CoC6O2N6H8 (C2/m): calculated and measured properties

Volume
- measured: 10.98 Å³/atom (293 K, diffraction)
- calculated, r²SCAN+rVV10: 10.36 Å³/atom